DFT results

crystal; symmetry; system; method; remark; result; experiment
lanthanum yttrium oxide (LaYO3); Imma; -2% equibiaxial strain in (100); HSE06 hybrid DFT; -; "computed E_g^dir 5.461 eV; m_h* (harmonic average over directions) 1.179 m_e; elastic strain energy 11.56 meV per atom; mean in-plane stress σ_∥ (positive = tensile) -5.971 GPa"; -
Cs2NaFeF6; Fm-3m; -; G0W0+BSE; -; "binding energy E_bind of the lowest momentum-direct exciton 3.488 eV; E_opt (first bright exciton) 5.155 eV; n_BSE(589 nm) 1.496"; -
K2HfHF5; Amm2; P = 4 GPa; r2SCAN meta-GGA; -; V/N 12 A^3/atom; -
PdCu; Pnma; -; AM05; doubtful: it includes the strain energy of another functional's geometry; E_f -0.1 eV per atom; PdCu (Pm-3m): formation enthalpy -25.3 kJ/mol
NbSn2; Fddd; with the lattice vectors of WSn2; r2SCAN meta-GGA; -; computed band gap E_g 0.0 eV; unstrained NbSn2 (Fddd): band gap 0 eV (a metal, no gap)
TiV5W2; I4/mmm; -; r2SCAN meta-GGA; -; "lattice parameter a 6.117 angstrom; c 6.111 angstrom; density ρ 9.735 g/cc; ⟨d_NN⟩ 2.648 angstrom"; -
Li2CdGeSe3Te; Cm; -; SOGGA; -; CBM effective mass 0.15 m_e; -
9R-barium ruthenate; R-3m; -; r2SCAN meta-GGA; -; V/N 14 A^3/atom; volume 13.78 Å³/atom (diffraction)
Nb2Ga; I4/mmm; -; HSE06 hybrid DFT; -; "mean density of states in a window of roughly ±0.2 eV centred on E_F 0.707 states/eV per atom; ⟨v_F⟩ 3.308 10⁵ m/s"; -
InAl2B2Sb4P; Imm2; -; DFT (PBEsol); -; V/N 23 A^3/atom; -
TcAuF6; R-3; -; DFT (PBEsol); -; computed band gap E_g 0.0 eV; -
CoNi2; P-3m1; -; DFT (PBEsol); -; magnetization M 1.0 μB/atom; -